Q: What does r²SCAN+D3(BJ) give for Al_Hg in Cd2HgTe4Zn (R3m) (sublattice concentration 1/4)?
A: The calculated widest gap near the Fermi level is 0.854 eV and the calculated gap between filled and empty levels is 0.000 eV.

Task: estimate the r²SCANh result for Br6CrLiRb2 (P-3m1).
Answer: calculated widest gap near the Fermi level 2.856 eV, calculated gap between filled and empty levels 2.856 eV and largest spin moment on one atom 2.996 μB

Q: What does r²SCAN+D3(BJ)-ATM give for AlO4V (P2/c)?
A: The calculated widest gap near the Fermi level is 1.792 eV and the calculated gap between filled and empty levels is 1.792 eV.

Q: What does PBE0 give for tiemannite (HgSe) (remark: doubtful: the k-mesh, or the interpolation on it, may be too coarse)?
A: The calculated widest gap near the Fermi level is 0.444 eV and the calculated gap between filled and empty levels is 0.444 eV.
Experiment gives it a band gap of 0.0 eV (zero-gap material).

Q: What does r2SCAN give for Zn_Ga (site 2 of 2) in Al3As8Ga5 (P-4m2) (sublattice concentration 1/20)?
A: The calculated widest gap near the Fermi level is 1.396 eV and the calculated gap between filled and empty levels is 0.000 eV.

Q: What does HSE06 give for CuMoO4-III (remark: not the ground state)?
A: The calculated widest gap near the Fermi level is 2.562 eV, the calculated gap between filled and empty levels is 2.562 eV and the largest spin moment on one atom is 0.771 μB.

Task: estimate the r²SCAN+D4 result for Se_S in Cs3KS2 (P-4m2) (sublattice concentration 1/8).
Answer: calculated widest gap near the Fermi level 2.215 eV and calculated gap between filled and empty levels 2.215 eV

Q: What does HSE06 give for Cu2F2SSeSr2 (P4mm)?
A: The calculated widest gap near the Fermi level is 2.692 eV and the calculated gap between filled and empty levels is 2.692 eV.

Q: What does HSE06+D3(BJ) give for neutral Te_Br in Br2Sr2Te (R-3m) (35-atom simulation cell)?
A: The calculated widest gap near the Fermi level is 2.205 eV, the calculated gap between filled and empty levels is 1.066 eV, the net spin moment of the cell is 1 μB and the largest spin moment on one atom is 0.541 μB.

Task: estimate the DD-r²SCANH result for AsCaK (P4/nmm).
Answer: calculated widest gap near the Fermi level 2.617 eV and calculated gap between filled and empty levels 2.617 eV

Q: What does HSE12 give for neutral V_N (site 3 of 5) in GaIn4N5 (R3m) (30-atom simulation cell) (remark: doubtful: the moment doesn't fit the electron count, so bands are partly filled on this k-mesh)?
A: The calculated widest gap near the Fermi level is 1.302 eV, the calculated gap between filled and empty levels is 0.000 eV, the net spin moment of the cell is 0.778 μB and the largest spin moment on one atom is 0.032 μB.
As measured, Ga0.2In0.8N (alloy, P63mc) has a band gap of 0.98 eV (film, 10 K, photoluminescence).

Task: estimate the HSE06 result for Bi_Hg in CdHgTe4Zn2 (Cm) (sublattice concentration 1/4).
Answer: calculated widest gap near the Fermi level 1.200 eV and calculated gap between filled and empty levels 0.000 eV

Task: estimate the HSE12s result for YScInN3 (P2/m).
Answer: calculated widest gap near the Fermi level 2.281 eV and calculated gap between filled and empty levels 2.281 eV

Q: What does HSE06 give for CdO2Zn (R3m)?
A: The calculated widest gap near the Fermi level is 1.245 eV and the calculated gap between filled and empty levels is 1.245 eV.

Task: estimate the DD-RSH-CAM result for Ir_Si (site 2 of 2) in O2Si (C2/c) (sublattice concentration 1/18).
Answer: calculated widest gap near the Fermi level 5.807 eV, calculated gap between filled and empty levels 5.807 eV, net spin moment of the cell 1 μB and largest spin moment on one atom 0.475 μB
As measured, undoped O2Si (amorphous) has a band gap of 8.9 eV (approximate).

Task: estimate the r2SCAN result for HfMgO6Y2 (R3).
Answer: calculated widest gap near the Fermi level 5.394 eV and calculated gap between filled and empty levels 5.394 eV

Q: What does DD-RSH-CAM give for Ga_Ge in AlGeO5Y (Pbam) (sublattice concentration 1/4)?
A: The calculated widest gap near the Fermi level is 4.824 eV, the calculated gap between filled and empty levels is 2.106 eV, the net spin moment of the cell is 1 μB and the largest spin moment on one atom is 0.748 μB.

Q: What does HISS give for neutral Zr_Sn in a sheet of S6SnTiZr (36-atom simulation cell)?
A: The calculated widest gap near the Fermi level is 1.807 eV and the calculated gap between filled and empty levels is 1.807 eV.

Q: What does r2SCAN give for Se_Cl in ClF6K (R-3) (sublattice concentration 1/4)?
A: The calculated widest gap near the Fermi level is 1.349 eV and the calculated gap between filled and empty levels is 0.891 eV.

Q: What does rev-vdW-DF2 give for P_Sb (next to 3 Se and 3 Te) in Sb2Se2Te (R3m) (sublattice concentration 1/14)?
A: The calculated widest gap near the Fermi level is 0.331 eV and the calculated gap between filled and empty levels is 0.331 eV.

Task: estimate the r²SCANh result for neutral V_S (site 2 of 3) in AlCrLa3S7 (P63) (24-atom simulation cell) (remark: doubtful).
Answer: calculated widest gap near the Fermi level 0.789 eV

Task: estimate the r2SCAN result for neutral Cd_i in Cd2SeTe (P-4m2) (32-atom simulation cell).
Answer: calculated widest gap near the Fermi level 0.665 eV and calculated gap between filled and empty levels 0.000 eV

Task: estimate the ωB97X result for NaRhSe2 (R-3m).
Answer: calculated widest gap near the Fermi level 5.536 eV and calculated gap between filled and empty levels 5.536 eV

Q: What does r²SCAN0 give for chalcopyrite AgAlSe2?
A: The calculated widest gap near the Fermi level is 3.374 eV and the calculated gap between filled and empty levels is 3.374 eV.
Experiment gives it a band gap of 2.55 eV (chalcopyrite).